Ti2CoAl3 in R-3m, at 2 GPa by SevenNet-l3i5 (machine-learned potential) (remark: without LO-TO splitting) => ω_max(Γ) 607 cm-1
2H-SiC in P63mc by r²SCAN+D4 (remark: without LO-TO splitting) => ω_max(Γ) 852 cm-1 [experiment: SiC (3-layer polytype, F-43m): highest zone-centre phonon = 795 cm⁻¹ (Raman)]
Ni-Al compound NiAl2 in Cmmm by r2SCAN (remark: without LO-TO splitting) => ω_max(Γ) 416 cm-1
Al2SiTe in I-42d by r2SCAN (remark: without LO-TO splitting) => ω_max(Γ) 470 cm-1
CsKPF6 in P3m1 by r2SCAN (remark: doubtful: it relaxed to a cell whose proportions differ from the given one's by over 8%; without LO-TO splitting) => ω_max(Γ) 611 cm-1
CdI2-type VI2, +3% uniaxial strain along [1-100], other dimensions held by rVV10 (remark: without LO-TO splitting) => ω_max(Γ) 187 cm-1
titanium silicide TiSi in P4/mmm by PET-OMAD-S (machine-learned potential) (remark: without LO-TO splitting) => ω_max(Γ) 355 cm-1
magnesium carbide MgC2 in C2/m by r2SCAN (remark: without LO-TO splitting) => ω_max(Γ) 1948 cm-1
Sr-Cu compound SrCu in R-3m by HSE06 (remark: without LO-TO splitting) => ω_max(Γ) 161 cm-1
Au-Pb-Bi compound AuPbBi in P3m1 by HSE06 (remark: doubtful: it relaxed to a cell whose proportions differ from the given one's by over 8%; without LO-TO splitting) => ω_max(Γ) 119 cm-1
ScIn3GaN5 in R3m by HSE06 (remark: without LO-TO splitting) => ω_max(Γ) 701 cm-1
Pb4SnSTe4 in R-3m, +1% biaxial strain in the (10-10) plane by r2SCAN (remark: without LO-TO splitting) => ω_max(Γ) 182 cm-1
Ba-Hf-Bi compound BaHfBi2 in R-3m, -2% biaxial strain in the (0001) plane by HSE06 (remark: without LO-TO splitting) => ω_max(Γ) 134 cm-1
cadmium mercury selenide Cd3Hg2Se5 in I-4m2, +2% uniaxial strain along [100] by Stillinger-Weber (force field) (remark: without LO-TO splitting) => ω_max(Γ) 254 cm-1
indium aluminum phosphide InAl5P6 in C222 by GFN1-xTB (tight binding) (remark: without LO-TO splitting) => ω_max(Γ) 394 cm-1
cesium sodium scandium chloride CsNa2ScCl6 in R3 by r2SCAN (remark: without LO-TO splitting) => ω_max(Γ) 299 cm-1